DFT results

PtNiGeSi (space group Pm, #6), ε_biax = +1% in the (010) plane by PET-OMat-S (machine-learned potential) => average volume per atom 14.6 Å³ per atom
double perovskite Ba2ZnOsO6 by DFT (PBE) => average volume per atom 13.7 Å³ per atom
ordered MoS0.5Te1.5 (space group Imm2, #44), ε_biax = -1% in the (010) plane by rev-vdW-DF2 => average volume per atom 23.4 Å³ per atom
ZnTe (zinc telluride) (space group F-43m, #216), ε_biax = +2% in the (001) plane by MACE-MPA-0 (machine-learned potential) => average volume per atom 30.3 Å³ per atom [experiment: unstrained ZnTe (F-43m): volume 28.22 Å³/atom (diffraction)]
PtAgCuAl (space group Pmmm, #47), -0.8% uniaxial strain parallel to [010] by DFT (PBEsol) => average volume per atom 14.2 Å³ per atom
W2MoSi6 (space group C222, #21), ε_biax = +1.6% in the (100) plane by DFT (r2SCAN) => average volume per atom 13.7 Å³ per atom
LiAu2 (space group P-3m1, #164), ε_biax = +1.2% in the (0001) plane by DFT (PBEsol) => average volume per atom 16.0 Å³ per atom
InGa3Al2P6 (space group Cm, #8) by GFN1-xTB (tight binding) => average volume per atom 22.6 Å³ per atom
ordered AlP0.5As0.5 (space group P3m1, #156) by DFT-LDA => average volume per atom 21.1 Å³ per atom
RuRh (space group R-3m, #166), ε_biax = -1.5% in the (11-20) plane by revTPSS => average volume per atom 13.3 Å³ per atom
TaNbO5 (space group Cm) by DFT (PBE) => average volume per atom 14.2 Å³ per atom
ordered Ge0.5Sn2.5N4 (space group Pm, #6) by DFT (PBE) => average volume per atom 16.2 Å³ per atom
RuPdNi2Ge4 (space group Pm, #6) by SevenNet-0 (machine-learned potential) => average volume per atom 14.9 Å³ per atom
zinc-blende tin carbide by WC => average volume per atom 16.4 Å³ per atom
Tl2MnVF7 (space group Imma, #74) by PBE+U => average volume per atom 17.0 Å³ per atom
CoO (cobalt(II) oxide) (space group R-3m, #166) by DFT (PBE) (remark: doubtful: this method may have relaxed the cell to another structure than the given one) => average volume per atom 9.2 Å³ per atom [experiment: CoO (Fm-3m): volume 9.65 Å³/atom (diffraction)]
BeIBr (space group Ima2), -1.2% biaxial strain in the (001) plane by PBE+D3(BJ) => average volume per atom 30.0 Å³ per atom
ordered Zr0.5Ti0.5O2 (space group P-4m2, #115), under 20 GPa by DFT (PBEsol) => average volume per atom 9.5 Å³ per atom
AgSbSe2 (silver antimony selenide) (space group P3m1, #156), under 2 GPa by DFT (r2SCAN) => average volume per atom 28.8 Å³ per atom
La2RhIn8 (space group P4/mmm, #123) by DFT (PBEsol) => average volume per atom 24.4 Å³ per atom [experiment: volume 24.77 Å³/atom (293 K, diffraction)]
rhombohedral perovskite potassium niobate, R3c symmetry prior to optimization by SevenNet-0 (machine-learned potential) => average volume per atom 13.7 Å³ per atom [experiment: KNbO3 (P4mm): volume 12.98 Å³/atom (diffraction)]
TiSi2O6 (space group C2), +0.75% biaxial strain in the (001) plane by DFT (PBE) => average volume per atom 15.5 Å³ per atom
TlCu4Se3 (space group P4/mmm) by PET-OMAD-S (machine-learned potential) => average volume per atom 18.6 Å³ per atom
Zr3Mo2N5 (space group R-3m, #166), under 6 GPa by DFT (PBEsol) => average volume per atom 10.8 Å³ per atom
Hf3CN2 (space group P6322) by DFT (PBEsol) => average volume per atom 11.6 Å³ per atom
Al3P2As (space group Imm2, #44) by DFT (PBEsol) => average volume per atom 21.2 Å³ per atom
Ti2MoAl (space group Fm-3m) by DFT (PBEsol) => average volume per atom 15.5 Å³ per atom
ordered Sc2Hf0.5Zr0.5SiO7 (space group Cm, #8) by SevenNet-l3i5 (machine-learned potential) => average volume per atom 13.4 Å³ per atom
Mg4Zn3O7 (space group R-3m), R-3m order with 14% unlike pairs by rigid-ion Morse (force field) => average volume per atom 9.3 Å³ per atom
TaWS2Se2 (space group P3m1) by PBE+D3(BJ) => average volume per atom 19.3 Å³ per atom
t-tellurium by r2SCAN+D3(BJ) => average volume per atom 33.8 Å³ per atom [experiment: volume 34.00 Å³/atom (diffraction)]
ordered InP0.5As0.5 (space group P-4m2, #115), ε_biax = +0.75% in the (001) plane by DFT-LDA => average volume per atom 26.4 Å³ per atom